OS2Sc2 in Cmc21, No. 36
functional: HISS
theoretical energy gap: 3.26 eV

AuKPRb in P21/m, No. 11
functional: MS2
theoretical energy gap: 1.07 eV

Nb in Pm-3n
functional: revTPSS
theoretical energy gap: 0.00 eV
experimental value: Nb (phase not stated): band gap = 0 eV (a metal, no gap)

monoclinic Cu2S3Si, +3.6% uniaxial deformation along [001]
functional: PBE0
theoretical energy gap: 2.91 eV
experimental value: unstrained Cu2S3Si (Cc): band gap = 2.56 eV (powder)

VPd3Au2 in Cmmm
functional: PBEsol
remark: not the ground state
theoretical energy gap: 0.00 eV

GaHfNi in I4mm, No. 107
functional: HSE06
theoretical energy gap: 0.00 eV

ordered TiPtGe0.5Sn0.5 in R3m, No. 160
functional: LDA
theoretical energy gap: 0.80 eV

ZrGeO4 in Cmmm, -0.75% biaxial strain in the (010) plane
functional: TPSS
theoretical energy gap: 1.52 eV

S2Se4Sn2Zr in P3m1, No. 156, -1.2% uniaxial deformation along [0001]
functional: LDA
theoretical energy gap: 0.24 eV

Cu3S4Sr in Cmmm, No. 65
functional: HSE06
theoretical energy gap: 0.00 eV

Pd5Mg in P-62m
functional: HSE06
theoretical energy gap: 0.00 eV

BrCs2F5KMo in I4mm, No. 107, -1.5% (001) biaxial strain
functional: HSE06
theoretical energy gap: 3.77 eV

GaPtSc in P63/mmc, No. 194
functional: HSE06
theoretical energy gap: 0.00 eV

FrLi3S2 in P-3m1, No. 164
functional: DD-PBE0
theoretical energy gap: 4.92 eV

Ga2Se2Te in I41md, No. 109, +3% (100) biaxial strain
functional: HSE06
theoretical energy gap: 2.33 eV

GaIn5P6 in C222, No. 21
functional: HSE06
theoretical energy gap: 1.54 eV

AlFe4Sn2V in R-3m, No. 166
functional: HSE06
theoretical energy gap: 1.09 eV

Hf2V2CN3 in Cmmm
functional: LDA
theoretical energy gap: 0.00 eV

BNbO4 in F-43m, No. 216, +1% (001) biaxial strain
functional: PBEsol+DMFT
theoretical energy gap: 5.56 eV

Lu5O9Y in P31m, No. 157
functional: r2SCAN0
theoretical energy gap: 6.85 eV

CaCdO8Sn3 in Cm, No. 8, cell parameters taken from SrCaSn3O8
functional: B3LYP
theoretical energy gap: 3.59 eV

Ti3Cu in I4/mmm
functional: PBEsol
theoretical energy gap: 0.00 eV

α-cristobalite SiO2 in P41212, +1% biaxial strain in the (110) plane
functional: r²SCAN
theoretical energy gap: 6.30 eV
experimental value: unstrained SiO2 (P3121): band gap = 8.6 eV (XPS valence edge plus core-level electron energy loss onset)

BeCu2S2Se2Sn in C2, No. 5
functional: PBEsol+D3(BJ)
theoretical energy gap: 0.33 eV

IO3Rb in R3c, No. 161
functional: RS-DDH
theoretical energy gap: 5.01 eV
experimental value: IO3Rb (R3m): optical gap = 4.0 eV (at an unstated temperature)

Au5Ta in P4/mmm, No. 123
functional: HSEsol+SOC
theoretical energy gap: 0.00 eV

YAu3B2 in P6/mmm, on the lattice of YIr3B2
functional: AM05
theoretical energy gap: 0.00 eV

LiScSe2 in P-3m1, No. 164, cell parameters taken from LiScS2
functional: r²SCAN
theoretical energy gap: 0.96 eV

GaInS2Se in Cmc21, No. 36
functional: GW (G₀W₀@r2SCAN)
theoretical energy gap: 2.59 eV

body-centered cubic Au
functional: vdW-DF2
theoretical energy gap: 0.00 eV
experimental value: Au (Fm-3m): band gap = 0 eV (a metal, no gap)

ordered Sc0.25In0.25Al0.5N in C2/m, No. 12
functional: HSE06
theoretical energy gap: 3.19 eV

Cs5NaH4F2 in Cmmm
functional: r²SCAN
theoretical energy gap: 3.03 eV